DFT results

DFT-HSE06 gives Y2FeZnC in P4/mmm, #123 a calculated energy band gap of 0.0 eV. DFT-PBEsol predicts that La2CuGa in Pmm2, #25 has an electronic DOS in a window of about ±0.2 eV centered on the Fermi energy of 0.728 states/eV per atom, a Fermi velocity averaged over the Fermi surface of 2.986 10⁵ m/s, a VRH shear modulus G of 26.42 GPa, a Young's modulus E in the Hill approximation of 68.11 GPa, a ħω_p (directional average) of 3.271 eV and a ⟨ρλ⟩ (orientational average) of 18.36 10⁻¹⁶ Ω m². BLYP gives ZnAl2HfO6 in R3, #146 a mean atomic volume of 10 Å³/atom. DFT-r2SCAN gives NbCo3Al2 in P4/mmm (at 10 GPa) an electronic DOS in a window of about ±0.2 eV centered on the Fermi energy of 0.431 states/eV per atom. SCAN+rVV10 predicts that Ba4SiGeTe8 in Pm, #6 has a mixing enthalpy with respect to P21/m Ba2SiTe4 and P21/m Ba2GeTe4 of 0.638 meV atom⁻¹. Stillinger-Weber (force field) gives Hg2Cd3S4Se in R3m a mean atomic volume of 26 Å³/atom. HISS predicts that CoPdNi4 in Cmmm (+2.25% biaxial strain in the (001) plane, other dimensions held) (remark: doubtful: it relaxed to a cell whose proportions differ from the given one's by over 8%) has a net magnetization of 1.0 μB per atom. BEEF-vdW predicts that Zr2Co in I4/mcm, #140 has a wavenumber of the lowest-lying optical phonon at the Brillouin zone centre (negative if imaginary) of 83.26 cm⁻¹. PET-OMat-S (machine-learned potential) predicts that ScIn2N3 in Imm2 has a VRH shear modulus G of 48.35 GPa, a Young's modulus E in the Hill approximation of 128.3 GPa, a νH of 0.327, a speed of sound (longitudinal, polycrystalline) of 5.790 km s⁻¹, a polycrystalline transverse sound velocity of 2.936 km s⁻¹ and a Debye temperature from elastic wave velocities of 391.9 K. DFT-PBEsol gives Na4AgI5 in Immm, #71 a polycrystalline transverse sound velocity of 1.465 km s⁻¹ and a Debye temperature from elastic wave velocities of 154.5 K. TM gives SnZnS2 in P-3m1 a formation energy per atom of -0.5 eV atom⁻¹. GAM predicts that ScAl2N3 in I-4m2, #119 (-0.75% axial strain in the [100] direction) has a strain energy of 0.324 meV atom⁻¹ and a longitudinal stress in uniaxial tension (+) or compression (−) of -1.878 GPa. DFT-PBEsol predicts that fluorite cerium(IV) oxide (-1.5% biaxial strain parallel to (110)) has a calculated Eg (direct) of 2.101 eV. In experiments on unstrained CeO2 (cubic fluorite, Fm-3m), the smallest direct gap is 3.27 eV (powder, UV-vis absorption). HSE06+D3 gives InCl2Br in C2/m, #12 a mean nearest-neighbour (NN) distance of indium for a coordination number of 6 of 2.582 Å. PET-OMat-S (machine-learned potential) predicts that Li2Mg2SbBi in P4mm, #99 has a wavenumber of the lowest-lying optical phonon at the Brillouin zone centre (negative if imaginary) of 42.12 cm⁻¹. DFT-PBEsol gives HfTaPd10 in C2/m a bulk modulus B of 207 GPa. DFT (LDA) gives GaSb3STe5 in R3m, #160 (external pressure of 4 GPa) an electronic DOS in a window of about ±0.2 eV centered on the Fermi energy of 0.169 states/eV per atom. SOGGA predicts that BaMgPd2 in R-3m, #166 has an electronic DOS in a window of about ±0.2 eV centered on the Fermi energy of 0.422 states/eV per atom and a Fermi velocity averaged over the Fermi surface of 5.266 10⁵ m/s. PET-OMAD-S (machine-learned potential) predicts that MgZnCdSe2Te in Cm, #8 has a polycrystalline transverse sound velocity of 1.842 km s⁻¹ and a Debye temperature from elastic wave velocities of 204.0 K. DFT-PBEsol predicts that CsCl-type PdIn has an electronic DOS in a window of about ±0.4 eV centered on the Fermi energy of 0.341 states/eV per atom. DFT-r2SCAN gives Sc4C2SbP in P-6m2 a mean atomic volume of 17 Å³/atom. r2SCAN+D3(BJ) gives Ca2LaC2 in R-3m an electronic DOS in a window of about ±0.2 eV centered on the Fermi energy of 1.522 states/eV per atom. DFT (LDA) gives GaAl3N3P in Cm, #8 (+3% biaxial strain parallel to (010)) an electronic DOS in a window of about ±0.2 eV centered on the Fermi energy of 0.081 states/eV per atom, a strain energy of 18.74 meV atom⁻¹ and an average in-plane stress (σxx + σyy)/2 (tensile > 0) of 7.425 GPa. DFT-PBEsol predicts that SrInSiH in P3m1, #156 has a Debye temperature from elastic wave velocities of 331.1 K.